Task: estimate the r2SCAN result for Be4Co3S7 (I-4m2).
Answer: strain at the best match to Ni(001) that keeps its symmetry 1.2 %, smallest cell that fits Ni(001) within 2% 12 Å², strain at the best simple match to Ni(001) that keeps its symmetry 1.2 % and strain at the best simple match to Ni(001) 1.2 %

Q: What does r2SCAN give for MgMnSi (P4/nmm)?
A: The magnetic moment is 0.00 μB per atom.

Q: What does r2SCAN give for Heusler Co2FeSi?
A: The strain at the best simple match to MgAl2O4(001) that keeps its symmetry is 2.1 %.

Q: What does r2SCAN give for Mn2Co13Be3Si2 (I4/mmm)?
A: The density is 7.67 g/cm³, the cohesive energy is 4.67 eV/atom and the states at Fermi level is 0.31 per eV per atom.

Task: estimate the r2SCAN+U result for LaMnFeO6 (P312).
Answer: largest atomic moment 2.63 μB, magnetisation 0.00 T and lead of parallel spins over the best other order -52 meV per magnetic atom

In the lab, BaAl2O4 (P63) shows an optical gap of 6.5 eV (roughly, at 10 K, by ultraviolet excitation spectroscopy, on a powder).
Task: estimate the r2SCAN result for BaAl2O4 (I-4).
Answer: calculated band gap 4.85 eV

When LaFeO3 (orthorhombic perovskite, Pnma) is measured, the saturation moment per atom is 0.0088 μB (single crystal, in a saturating field, weak ferromagnetic moment of canted antiferromagnet).
Q: What does r2SCAN give for rhombohedral LaFeO3 (R-3c)?
A: The magnetic moment is 0.00 μB per atom.

Task: estimate the r2SCAN result for Ba3SiO5 (I4/mcm).
Answer: strain at the best match to Si(001) that keeps its symmetry 5.5 %, smallest cell that fits Si(001) within 2% 237 Å², strain at the best simple match to Si(001) that keeps its symmetry 5.5 % and strain at the best simple match to Si(001) 5.5 %